Calculated properties

Calculations on AuBe5-type ZrNi5 in F-43m with r2SCAN+D4 yield a volume per atom of 12 Å³ per atom.
In the lab, CrOCl (Pmmn) shows a band gap of 2.8 eV (bulk). Calculations on CrOCl in Pmmn with DFT (PBEsol) yield a computed smallest direct gap of 1.23 eV.
In experiments on MgMoO4 (C2/m), the volume is 13.23 Å³/atom (293 K, diffraction). Calculations on wolframite-type MgMoO4 with r2SCAN+D4 yield a volume per atom of 11 Å³ per atom.
Calculations on LuNi2B2C in I4/mmm with vdW-DF2 yield a net magnetic moment μ of 0.0 μB per atom.
Experiment gives BaSnO3 (Pm-3m) a band gap of 2.97 eV (cubic perovskite, single crystal, 300 K, STEM-EELS). Calculations on cubic BaSnO3 in Pm-3m with PBE+D3 yield a computed Eg of 0.7 eV.
Calculations on orthorhombic ZnGeN2 in Pna21 with revPBE yield a formation energy of 0.0 eV per atom.
Calculations on calcite-type GaBO3 in R-3c (on the r2SCAN structure) with HSE06 with spin-orbit coupling yield a computed smallest direct gap of 6.25 eV.
With OFR2, we obtain for skutterudite CoP3 an isotropic shear modulus of 126 GPa, an orientation-averaged Young's modulus of 298 GPa, an isotropic transverse contraction ratio of 0.187, a stiffness matrix element C11 of 340 GPa, a stiffness matrix element C12 of 68.2 GPa and a stiffness matrix element C13 of 68.2 GPa.
As measured, Pb2O3 (P21/c) has a formation enthalpy of -491.7 kJ/mol (298 K). With HSE06+D3, we obtain for Pb2O3 in P21/c a formation energy of -0.9 eV per atom.
With r2SCAN+D3, we obtain for cubic Laves phase HfMo2 a net magnetic moment μ of 0.0 μB per atom.
Calculations on Na3Sn2ClF6 in R-3c (on the r2SCAN structure) with hybrid DFT (HSE06) yield a computed smallest direct gap of 4.47 eV.
In the lab, BaZrO3 (Pm-3m) shows a formation enthalpy of -1779.4 kJ/mol. Calculations on cubic BaZrO3 in Pm-3m with DFT (PBEsol) yield a formation energy of -3.4 eV per atom.